Calculated properties

## cubic MoGe (P2₁3, no. 198), +2% biaxial strain in the (001) plane, other dimensions held
DFT (r2SCAN) results
calculated bandgap energy: 0.0 eV

## trigonal iridium ditelluride (IrTe₂) (P-3m1, no. 164)
DFT-PBE results
calculated bandgap energy: 0.0 eV
experiment: IrTe2 (C2/m): band gap 0 eV (a metal, no gap)

## tetragonal Al₂LuLaO₆ (I-42m, no. 121), at 12 GPa
HSE06@PBE results
calculated bandgap energy: 5.7 eV

## AlN (Fm-3m), +2% uniaxial strain along [111]
revTPSS results
calculated bandgap energy: 4.4 eV
experiment: unstrained AlN (wurtzite, P63mc): band gap 6.2 eV (300 K, direct)

## β-BiI (C2/m), +1.2% biaxial strain in the (100) plane
PBE+D3(BJ) results
calculated bandgap energy: 0.4 eV
experiment: unstrained BiI (C2/m): band gap 0.09 eV (ARPES)

## orthorhombic ZnCd₂Te₃ (Imm2, no. 44), +1.5% uniaxial strain along [001]
PBE0 results
calculated bandgap energy: 2.3 eV

## Al3PAs2 (P3m1), +3% shear strain between [11-20] and [0001]
HSE06+D3(BJ) results
calculated bandgap energy: 2.0 eV

## trigonal Al₃PAsSb (P3m1, no. 156), at 2 GPa
HSE06@PBE results
calculated bandgap energy: 1.1 eV

## cubic potassium hexachlorostannate(IV) (K₂SnCl₆) (Fm-3m, no. 225), +2.4% uniaxial strain along [110], other dimensions held
hybrid DFT (HSE06) results
calculated bandgap energy: 3.7 eV

## antimony tritelluride (Sb₂Te₃), ultrathin sheet, -0.8% uniaxial strain along a shortest lattice vector
GLLB-SC results
calculated bandgap energy: 1.3 eV

## tetragonal ZrHfN₂F₂ (P-4m2, no. 115)
TPSS results
calculated bandgap energy: 3.5 eV

## rhombohedral BiInSeTe₂ (R3m, no. 160)
hybrid DFT (HSE06) results
calculated bandgap energy: 0.5 eV

## rhombohedral ordered Ga₀.₅Al₀.₅Sb (R3m, no. 160)
HSE06@PBE results
calculated bandgap energy: 0.6 eV

## trigonal Al₂InSb₂As (P3m1, no. 156), on the lattice of GaAl2Sb2As
MS2 results
calculated bandgap energy: 0.9 eV

## tetragonal ordered Hf₀.₇₅Zr₀.₂₅O₂ (I-42m, no. 121)
revTPSS results
calculated bandgap energy: 4.5 eV

## orthorhombic PbSnGe₂ (Pmm2, no. 25), -1.6% biaxial strain in the (100) plane
DFT-PBEsol results
calculated bandgap energy: 0.0 eV

## Rb2FBr (P4/mbm)
LDA+SOC results
calculated bandgap energy: 3.1 eV

## Al5InAs6 (P31m)
DFT-PBEsol results
calculated bandgap energy: 1.5 eV

## trigonal MoCr₂ZrN₄ (P3m1, no. 156), P3m1 order with 6% unlike pairs
DFT (LDA) results
calculated bandgap energy: 0.0 eV

## wurtzite indium(III) nitride, +2.4% uniaxial strain along [0001], other dimensions held
HSEsol results
calculated bandgap energy: 0.5 eV
experiment: unstrained InN (P63mc): band gap 0.69 eV

## W6MoN7 (P-6m2), +1% biaxial strain in the (11-20) plane
DFT-PBE results
calculated bandgap energy: 0.0 eV

## trigonal ordered Ge₀.₇₅Si₀.₂₅ (P3m1, no. 156)
DFT-PBEsol results
remark: doubtful: the gap is so narrow that the bands may be crossed or inverted
calculated bandgap energy: 0.1 eV

## zinc-blende ZnSe (F-43m, no. 216)
AM05 results
calculated bandgap energy: 1.4 eV
experiment: band gap 2.7 eV (p-type)

## cubic Pb₂LiO₆I (Fm-3m, no. 225), +3% biaxial strain in the (111) plane, other dimensions held
HSE06@PBE results
calculated bandgap energy: 3.8 eV